Computed values

formula	space group	system	method	volume [Å³ per atom]	lab value
TaV3Pd4	I4mm	-	PBEsol	14	-
ZrSc$_{2}$Al$_{9}$	P$\bar{3}$m1	-	revTPSS	17	-
KAu	Fm-3m	-	PET-OMAD-S (machine-learned potential)	36	-
TiP-type zirconium monoarsenide	P6$_{3}$/mmc	P = 5 GPa	optPBE-vdW	20	ZrAs (P63/mmc) at ambient pressure: volume = 20.16 Å³/atom (diffraction)